Computed values

GaPt$_5$Mn (P4/mmm) | r2SCAN | ΔH$_f$: -0.5 eV atom⁻¹
Sn$_2$BaP$_2$ (R-3m) | r2SCAN+rVV10 | ΔH$_f$: -0.5 eV atom⁻¹
pyrochlore Sn$_2$Nd$_2$O$_7$ | r2SCAN | ΔH$_f$: -2.8 eV atom⁻¹; vs experiment: formation enthalpy = -3061 kJ/mol, or -2.884 eV/atom (drop solution calorimetry with the oxides' enthalpies)
IrNb15N16 (Cm), no spin | r2SCAN | ΔH$_f$: -1.1 eV atom⁻¹